We ran PBEsol+D3(BJ) on AgAlSe2 [#156] (+0.75% uniaxial strain along [1-100]) and found that its volume is 20.2 Å³/atom. In the lab, unstrained AgAlSe2 (I-42d) shows a volume of 23.83 Å³/atom (diffraction). We ran MACE-MPA-0 (machine-learned potential) on YTa2Ge2 [#139] and found that its bulk modulus is 133 GPa. When K2NaH2F [Cmcm] is calculated with AM05 (remark: doubtful: it includes the strain energy of another functional's geometry), the energy of mixing from K3H2F and Na3H2F in the I4/mmm structure is 24.97 meV/atom. When ZrNiSi [#139] is calculated with HSEsol+SOC, the calculated band gap is 0.00 eV. When Ni2InAuSn2 [#115] is calculated with DFT (PBEsol) (remark: without LO-TO splitting), the highest zone-center phonon is 213 cm-1. When CaNiGa6 [P4/mmm] is calculated with optB86b-vdW (remark: doubtful: it includes the strain energy of another functional's geometry), the formation energy is -0.37 eV/atom. When hexagonal Li3P [P63/mmc] is calculated with WC, the calculated band gap is 0.62 eV. When Sr2SnS3 [#15] is calculated with DFT (PBEsol), the mean electronic relative permittivity is 7.476 and the long-wavelength refractive index (mean over directions) is 2.734. When Ti3Sn [#223] is calculated with MACE-MPA-0 (machine-learned potential), the volume is 17.9 Å³/atom. We ran DFT (PBEsol) on ZrWTiN2 [#9] and found that its lowest optical phonon at the zone centre (negative if imaginary) is 134.7 cm⁻¹. We ran DFT (PBEsol) on GeSe2 [I-42d] (+1.5% biaxial strain in the (110) plane) (remark: without LO-TO splitting) and found that its highest zone-center phonon is 288 cm-1. When InNbO4 [#63] is calculated with DFT (LDA), the calculated band gap is 3.42 eV. We ran DFT (LDA) on YZrF6 [#225] (+0.5% uniaxial strain along [110]) and found that its density of states within about 0.2 eV of the Fermi level is 0.882 states/eV per atom. We ran optB86b-vdW on Ti2SbS [#160] and found that its formation energy is -1.00 eV/atom. When Pb3W2N6 [#139] is calculated with hybrid DFT (HSE06), the formation energy is 0.27 eV/atom. We ran DFT (PBEsol) on SrLaPt2Zn2 [#164] and found that its elastic constant C44 is 23.57 GPa, its Poisson's ratio (Hill average) is 0.405, its longitudinal speed of sound in a polycrystal is 3.148 km/s, its transverse speed of sound in a polycrystal is 1.257 km/s and its elastic Debye temperature is 150.7 K. We ran hybrid DFT (HSE06) on MgSc2Au [#123] and found that its calculated band gap is 0.00 eV. When As4S5 [#11] is calculated with rVV10, the lowest optical phonon at the zone centre (negative if imaginary) is 30.84 cm⁻¹. We ran TM on Mn5Fe [#189] and found that its volume is 10.3 Å³/atom. We ran mBEEF on Sn7Si [#160] (remark: doubtful: it includes the strain energy of another functional's geometry) and found that its formation energy is 0.08 eV/atom. When Sr3SiO5 [#215] is calculated with AM05, the electron effective mass is 0.43 m_e. We ran BEEF-vdW on Y3AsS2 [#164] and found that its volume is 22.5 Å³/atom. We ran DFT (PBEsol) on SrMg2As2 [#139] and found that its shear modulus (Hill average) is 12.78 GPa, its Young's modulus (Hill average) is 35.04 GPa, its elastic constant C11 is 105.8 GPa, its elastic constant C12 is 13.94 GPa and its elastic constant C13 is 22.35 GPa. We ran PET-OMat-S (machine-learned potential) on CdHgZn2S4 [Amm2] and found that its volume is 23.2 Å³/atom. When Cd2ZnSeTe2 [#21] is calculated with DFT (PBEsol), the shear modulus (Hill average) is 21.27 GPa, the Young's modulus (Hill average) is 56.35 GPa, the Poisson's ratio (Hill average) is 0.325, the longitudinal speed of sound in a polycrystal is 3.559 km/s, the transverse speed of sound in a polycrystal is 1.813 km/s and the elastic Debye temperature is 202.3 K. When GeBr2 [P-3m1] is calculated with hybrid DFT (HSE06), the calculated band gap is 2.94 eV. When Y4TeSe3At4 [#8] is calculated with SCAN+rVV10, the volume is 35.8 Å³/atom. We ran hybrid DFT (HSE06) on NaMgCuF6 [P312] (remark: without LO-TO splitting) and found that its highest zone-center phonon is 504 cm-1. We ran SCAN+rVV10 on RbLiZrF6 [#149] (on the lattice of CsLiZrF6) and found that its calculated smallest direct gap is 7.788 eV. We ran DFT (PBEsol) on KScTe2 [#166] and found that its volume is 31.3 Å³/atom. When L10 MnNi [#123] is calculated with PBEsol+DMFT, the largest lasting moment of a d shell in the paramagnet is 3.631 μB and the largest instantaneous moment of a d shell is 3.764 μB. When Cd4HgTe5 [#44] is calculated with PET-MAD-S 1.6 (machine-learned potential), the volume is 35.3 Å³/atom.